DFT results

L10 PdZn (space group No. 123)
functional: PBE
V/N: 14 Å^3/atom
lab value: volume = 14.06 Å³/atom (diffraction)

WSi (space group P-6m2)
functional: PBEsol
incompressibility: 232 GPa

rhombohedral BaTiO3 (space group R3m), -1.5% uniaxial strain along [0001]
functional: r2SCAN
hole effective mass (harmonic mean over directions): 1.245 mₑ

BaSe (barium selenide) (space group No. 225), cell parameters taken from BaS
functional: PBE0@PBE
theoretical band-gap energy: 3.2 eV
lab value: unstrained BaSe (NaCl type, Fm-3m): band gap = 3.42 eV (single crystal, 2 K, indirect, X conduction band to Gamma valence band)

B3 beryllium telluride, pressure: 2 GPa
functional: PBEsol
a-axis length: 5.550 Å
mass density: 5.307 g/cm3
average nearest-neighbor distance: 2.403 Å
minimum first-shell coordination distance d_min of Te: 2.403 Å
longest Te–neighbour distance in the first coordination sphere: 2.403 Å
relative volume change: -3.026 %
lab value: BeTe (sphalerite, F-43m) at ambient pressure: a = 5.626 Å (298 K); BeTe (zincblende, F-43m) at ambient pressure: density = 5.09 g/cm³ (calculated density)

zinc-blende AlP (space group F-43m), at 6 GPa
functional: GW (G0W0@PBE)
theoretical smallest direct gap: 4.525 eV
lab value: AlP (cubic, F-43m) at ambient pressure: smallest direct gap = 3.6 eV (4.2 K, at Γ point)

InP (indium phosphide)
functional: GW (G0W0@PBE)
theoretical band-gap energy: 1.2 eV
lab value: band gap = 1.34 eV (298 K)

GaAl2BN4 (space group I-42m), -0.8% biaxial strain in the (100) plane
functional: PBEsol
V/N: 9 Å^3/atom

B2 TiRu (space group Pm-3m)
functional: r2SCAN
electronic DOS in a window of about ±0.2 eV centered on the Fermi energy: 0.225 states/eV per atom
average Fermi velocity: 7.494 10⁵ m/s
Drude ħω_p (rms average over x, y and z): 4.734 eV
⟨ρλ⟩ (orientational average): 16.37 10⁻¹⁶ Ω m²

Ta2NbCN2 (space group P-6m2)
functional: r2SCAN
ρλ along the c-axis: 78.66 10⁻¹⁶ Ω m²

PtCoO2 (platinum cobalt oxide) (space group No. 166)
functional: PBE
remark: doubtful
electronic DOS in a window of about ±0.2 eV centered on the Fermi energy: 0.158 states/eV per atom
average Fermi velocity: 6.498 10⁵ m/s

ordered Mg0.75Zn0.25O (space group No. 123), -0.8% isotropic strain within the (001) plane
functional: HSE06
theoretical smallest direct gap: 5.382 eV

3C-SiC (space group F-43m), +3.6% shear strain between [001] and [110]
functional: PBE
theoretical band-gap energy: 1.1 eV
lab value: unstrained SiC (3C, F-43m): band gap = 2.2 eV (bulk)

zinc-blende CdTe (space group F-43m), at 2 GPa
functional: PET-MAD-S 1.6 (machine-learned potential)
V/N: 34 Å^3/atom
lab value: CdTe (F-43m) at ambient pressure: volume = 34.01 Å³/atom (diffraction)

rock-salt ScS (space group Fm-3m)
functional: AM05
electronic DOS in a window of about ±0.2 eV centered on the Fermi energy: 0.503 states/eV per atom
average Fermi velocity: 7.578 10⁵ m/s
Voigt–Reuss–Hill shear modulus: 58.13 GPa
Young's modulus (Voigt–Reuss–Hill average): 148.0 GPa
C11: 267.2 GPa
C12: 29.71 GPa

B1 lanthanum monosulfide, pressure: 2 GPa
functional: PBEsol
electronic DOS in a window of about ±0.2 eV centered on the Fermi energy: 0.534 states/eV per atom
average Fermi velocity: 7.351 10⁵ m/s
Drude ħω_p (rms average over x, y and z): 5.970 eV
⟨ρλ⟩ (orientational average): 10.80 10⁻¹⁶ Ω m²

ZrCoP (zirconium cobalt phosphide) (space group No. 216)
functional: r2SCAN
V/N: 15 Å^3/atom

Ti4Mo2CN (space group No. 164)
functional: rSCAN
remark: doubtful: it includes the strain energy of another functional's geometry
E_f: -0.7 eV per atom

Na3ScIn2S6 (sodium scandium indium sulfide) (space group No. 12)
functional: PBEsol
remark: doubtful
m_e*: 0.58 mₑ

CuAu-ordered GaAlN2 (space group P-4m2)
functional: RPBE
theoretical band-gap energy: 2.7 eV

LiISe3 (space group No. 173)
functional: SevenNet-0 (machine-learned potential)
E_f: -0.4 eV per atom

A7 antimony, pressure: 1 GPa
functional: r2SCAN
remark: doubtful
electronic DOS in a window of about ±0.2 eV centered on the Fermi energy: 0.078 states/eV per atom

KZnAs (potassium zinc arsenide) (space group No. 194), +1% uniaxial deformation along [0001]
functional: PBEsol
frequency of the lowest Γ-point optical mode (negative values denote imaginary frequencies): 42.94 cm⁻¹
average lattice thermal conductivity at 300 K: 2.955 W/m-K
basal-plane (⊥ c) lattice thermal conductivity at T = 300 K: 3.918 W/m-K
c-axis lattice thermal conductivity at 300 K: 1.030 W/m-K
directionally averaged lattice thermal conductivity at 300 K without isotope scattering: 2.989 W/m-K

1T-SnSSe, +3% isotropic strain within the (0001) plane
functional: PBEsol+D3(BJ)
V/N: 23 Å^3/atom

RhPtNiAl3 intermetallic (space group No. 99)
functional: r2SCAN
ρ(300 K): 13 μΩ-cm

ZnTe (zinc telluride), pressure: 1 GPa
functional: PBEsol
a-axis length: 6.029 Å
mass density: 5.848 g/cm3
average nearest-neighbor distance: 2.611 Å
minimum first-shell coordination distance d_min of Zn: 2.611 Å
longest Zn–neighbour distance in the first coordination sphere: 2.611 Å
relative volume change: -1.737 %
lab value: ZnTe (cubic, F-43m) at ambient pressure: density = 5.636 g/cm³ (single crystal, 298 K); ZnTe (zincblende, F-43m) at ambient pressure: a = 6.101 Å (298 K)

MoCo2Al intermetallic (space group No. 123)
functional: SevenNet-0 (machine-learned potential)
Voigt–Reuss–Hill shear modulus: 40.15 GPa
Young's modulus (Voigt–Reuss–Hill average): 109.9 GPa
C11: 173.4 GPa
C12: 94.74 GPa
C13: 130.7 GPa
C33: 238.0 GPa

CsCl-type InPd
functional: optB86b-vdW
electronic DOS in a window of about ±0.2 eV centered on the Fermi energy: 0.382 states/eV per atom
average Fermi velocity: 9.688 10⁵ m/s
Drude ħω_p (rms average over x, y and z): 7.641 eV
⟨ρλ⟩ (orientational average): 8.838 10⁻¹⁶ Ω m²

LaIn3 intermetallic (space group No. 221), under uniaxial strain of +4.5% in the [110] direction, other dimensions fixed
functional: PBEsol
ρ(300 K): 19 μΩ-cm
lab value: unstrained LaIn3 (AuCu3 type, Pm-3m): resistivity = 15.7 μΩ cm (single crystal, 300 K, four-probe dc)

layered lithium cobalt oxide, +2.4% isotropic strain within the (0001) plane
functional: GLLB-SC
theoretical smallest direct gap: 2.502 eV

alpha-gallium
functional: r2SCAN
V/N: 19 Å^3/atom
lab value: volume = 19.47 Å³/atom (diffraction)

L12 TaIr3 (space group No. 221)
functional: PBEsol
C44: 277.4 GPa
isotropic Poisson ratio (VRH): 0.237
polycrystalline P-wave velocity: 5.546 km s⁻¹
transverse acoustic velocity v_T in polycrystalline form: 3.256 km s⁻¹
Debye temperature from elastic constants: 439.4 K